Calculated properties

Task: estimate the DFT-r2SCAN result for alpha-Ta.
Answer: volume 18.2 Å³/atom
Experiment gives Ta (Im-3m) a volume of 18.01 Å³/atom (diffraction).

Q: What does DFT-PBE give for AuCdSn2 (P-6m2) (-1.2% uniaxial strain along [11-20])?
A: The volume is 25.8 Å³/atom.

Q: What does DFT-PBEsol give for ScAlO3 (Cm)?
A: The hole mass (harmonic mean over directions) is 3.253 m_e.

Q: What does PET-OMat-S (machine-learned potential) give for hexagonal Na3Bi (P63/mmc)?
A: The bulk modulus is 17 GPa.

Q: What does PET-OMat-S+D3(BJ) (machine-learned potential) give for a sheet of MgCl2 (on the lattice of MgBr2) (remark: without LO-TO splitting)?
A: The highest zone-center phonon frequency is 340 cm-1.

Q: What does DFT-PBEsol give for Ta2CrN3 (tantalum chromium nitride) (P-6)?
A: The density is 12.08 g/cm³, the mean distance to the nearest neighbour is 2.042 Å, the lattice constant a is 5.056 Å, the lattice constant c is 2.832 Å and the mean distance from the Cr site to its 6 nearest neighbours is 2.068 Å.

Task: estimate the DFT (LDA) result for Ag2Se (Pn-3m).
Answer: volume 28.0 Å³/atom
When Ag2Se (P212121) is measured, the volume is 19.80 Å³/atom (diffraction).

Task: estimate the rSCAN result for SnWO5 (tin tungsten oxide) (I4mm).
Answer: calculated band gap 2.53 eV